Simulation summary

| Crystal | Space group | System | observed | Functional | Result |
|---|---|---|---|---|---|
| hexagonal Ba<sub>3</sub>AlPO<sub>7</sub> | #186 | - | - | SevenNet-0 (machine-learned potential) | formation enthalpy -2.83 eV/atom |
| monoclinic ZrTi<sub>3</sub>Ge<sub>4</sub>Si<sub>4</sub> | #5 | -0.5% [001] uniaxial strain | - | PBE | mean density of states in a window of roughly ±0.4 eV centred on E<sub>F</sub> 0.367 states/eV per atom; E<sub>strain</sub> 0.310 meV/atom; uniaxial stress σ (positive in tension) -1.447 GPa |
| monoclinic zirconium(IV) sulfide | #14 | - | - | PBE+D3(BJ) | ΔE relative to Fm-3m -222.2 meV/atom |
| MgZn3O4 | Pmm2 | +1.6% uniaxial strain along [100] | - | PBE | CBM effective mass 0.20 mₑ |
| orthorhombic WV<sub>3</sub>O<sub>8</sub> | #65 | - | - | PBE | ρ 6.130 g/cm3; mean NN distance 1.936 Å; a-axis lattice constant 6.521 Å; unit cell dimension b 6.623 Å; lattice parameter c 5.829 Å; mean distance between the tungsten site and the 6 closest atoms 1.952 Å |
| rhombohedral AlPt | #166 | in the unit cell of NiPt | - | PBEsol | mean NN distance 2.604 Å; mean distance between the aluminum site and the 12 closest atoms 2.642 Å |
| orthorhombic FeCoPt<sub>2</sub> | #47 | - | - | r2SCAN | mean density of states in a window of roughly ±0.2 eV centred on E<sub>F</sub> 0.608 states/eV per atom; mean carrier speed at the Fermi energy 4.507 10⁵ m/s; DOS spin polarization near E<sub>F</sub> -55.36 %; largest single-site spin moment (m<sub>max</sub>) 3.255 μB |
| cubic nickel diarsenide | #225 | - | - | PBEsol | mean density of states in a window of roughly ±0.2 eV centred on E<sub>F</sub> 0.297 states/eV per atom; mean carrier speed at the Fermi energy 5.519 10⁵ m/s |
| orthorhombic Ni<sub>5</sub>CuAl<sub>6</sub> | #65 | - | - | PBEsol | volume 11.9 Å^3/atom |
| orthorhombic ordered GaP<sub>0.5</sub>As<sub>0.5</sub> | #35 | -1% [100] uniaxial strain | unstrained GaP0.5As0.5 (alloy, F-43m): band gap = 2.0 eV (300 K) | HSE06@PBE | calculated band gap 1.94 eV |
| alpha-quartz silicon dioxide | - | - | a = 4.913, c = 5.405 Å (low quartz (α quartz)), density = 2.6 g/cm³ (quartz, 293 K) | PBE | a-axis lattice constant 5.025 Å; lattice parameter c 5.519 Å; ρ 2.480 g/cm3; mean NN distance 1.636 Å |
| monoclinic VCuI<sub>2</sub>F | #10 | in the unit cell of VCuBr<sub>2</sub>F | - | r2SCAN | mean NN distance 2.382 Å; mean distance between the iodine site and the 4 closest atoms 2.674 Å |
| trigonal FePd<sub>2</sub> | #164 | - | - | PW91 | net spin moment 1.22 μB per atom |
| monoclinic ordered Ge<sub>0.625</sub>Si<sub>0.375</sub> | #8 | (001) biaxial strain, ε<sub>∥</sub> = -4.5%, ε<sub>⊥</sub> = 0 | - | Tersoff (force field) | E<sub>strain</sub> 61.70 meV/atom; average in-plane stress (σ<sub>xx</sub> + σ<sub>yy</sub>)/2 (tensile > 0) -11.16 GPa |
| monoclinic Sc<sub>2</sub>GaAlO<sub>6</sub> | #8 | -1% [010] uniaxial strain | - | MACE-MPA-0 (machine-learned potential) | E<sub>strain</sub> 0.947 meV/atom; uniaxial stress σ (positive in tension) -2.700 GPa |
| SnSi5 | P-3m1 | - | - | PBEsol | mean density of states in a window of roughly ±0.4 eV centred on E<sub>F</sub> 0.104 states/eV per atom |
| orthorhombic Ga<sub>4</sub>P<sub>2</sub>AsSb | #25 | - | - | SevenNet-0+D3(BJ) (machine-learned potential) | Hill shear modulus 25.47 GPa; Young's modulus (Voigt–Reuss–Hill average) 68.16 GPa; Poisson's ratio ν<sub>H</sub> in the Hill approximation 0.338; Vickers hardness (empirical model) 3.847 GPa; polycrystalline P-wave velocity 4.569 km/s; shear sound speed (polycrystalline) 2.262 km/s |
| trigonal CdHgZnTe<sub>3</sub> | #156 | - | - | r2SCAN | volume 33.1 Å^3/atom |
| nickel | - | - | bulk modulus = 172.2 GPa (single crystal, 303 K, rectangular parallelepiped resonance) | PBEsol | bulk modulus 232 GPa |
| orthorhombic PtZnSn<sub>8</sub> | #21 | - | - | PET-OMat-S (machine-learned potential) | formation enthalpy -0.12 eV/atom |
| monoclinic MgZn<sub>3</sub>S<sub>2</sub>Se<sub>2</sub> | #6 | [001], [100] shear strain component = +3.6% | - | PET-OMat-S (machine-learned potential) | E<sub>strain</sub> 2.075 meV/atom; tangential stress 0.806 GPa |
| hexagonal silicon | #194 | - | - | PBEsol | mean density of states in a window of roughly ±0.2 eV centred on E<sub>F</sub> 0.406 states/eV per atom |
| HfZr2TiSi4 | Pmm2 | at 3 GPa | - | r2SCAN | mean density of states in a window of roughly ±0.2 eV centred on E<sub>F</sub> 0.375 states/eV per atom |
| L12 Pt<sub>3</sub>Sn | #221 | - | melting point = 1406 °C (approximate, congruent, thermal analysis) | r2SCAN | mean density of states in a window of roughly ±0.2 eV centred on E<sub>F</sub> 0.281 states/eV per atom; mean carrier speed at the Fermi energy 3.243 10⁵ m/s; T<sub>m</sub> 1294 K |